DFT results

crystal; space group; case; theory; average volume per atom [Å3/atom]; expt.
ordered Ge0.2Si0.8; R3m; +3% uniaxial strain along [0001]; Tersoff (force field); 20.9; -
Al2NP; P3m1; -; PET-MAD-S 1.6 (machine-learned potential); 14.9; -
Sn4ZnSe5; I4/mmm; at 1 GPa; DFT-LDA; 24.0; -
cubic sodium niobate; -; -; BLYP; 12.9; volume = 12.24 Å³/atom (diffraction)